PbSiN₂ in P3m1, trigonal by PBE0@PBE → theoretical bandgap 2.00 eV
TiNbC₂ in P6̄m2, hexagonal by r²SCAN → theoretical bandgap 0.00 eV
HfSnO₄ in R3̄m, rhombohedral by RPBE+U → theoretical bandgap 1.99 eV
hcp Li, (112̄0)-plane biaxial strain: +3.6%, cell clamped out of plane by GGA-PBEsol → theoretical bandgap 0.00 eV; vs experiment: unstrained Li (bcc, Im-3m): band gap 0 eV (a metal, no gap)
GeSi₅ in Imm2, orthorhombic by HSE06@PBE → theoretical bandgap 1.10 eV
SnSi₂C₃ in P3m1, trigonal by GW (G0W0@PBE) → theoretical bandgap 1.14 eV
VCo₂Pb in Fm3̄m, cubic by LDA → theoretical bandgap 0.00 eV
α-WO₃ in P4/nmm, tetragonal by GW (G0W0@PBEsol) → theoretical bandgap 1.21 eV; vs experiment: WO3 (monoclinic): band gap 2.6 eV (approximate value)
Al5C3N in P63/mmc, +2% uniaxial strain along [0001], other dimensions held by PBE0@PBE → theoretical bandgap 3.00 eV; vs experiment: unstrained Al5C3N (alloy, P63/mmc): band gap 2.2 eV
WMoTe₄ in Pmn2₁, orthorhombic by optB88-vdW → theoretical bandgap 0.00 eV
YGaAlN₃ in Imm2, orthorhombic by r²SCAN → theoretical bandgap 2.05 eV
Nb₂TaVO₈ in Cmm2, orthorhombic by HSEsol (remark: not the ground state) → theoretical bandgap 0.00 eV